r2SCAN+rVV10 run on MgTe (magnesium telluride) in R3m, #160 finished: volume per atom = 33.4 Å^3/atom; vs measured: MgTe (P63mc): volume 32.42 Å³/atom (diffraction)
r²SCAN run on spinel Sn3N4 in Fd-3m, #227 finished: volume per atom = 13.2 Å^3/atom
r2SCAN+U run on Cs2NaVF6 (cesium sodium vanadium fluoride) in C2/m, #12 finished: volume per atom = 17.2 Å^3/atom
r2SCAN+U run on AgMnAs2O7 in C2, #5 finished: volume per atom = 12.6 Å^3/atom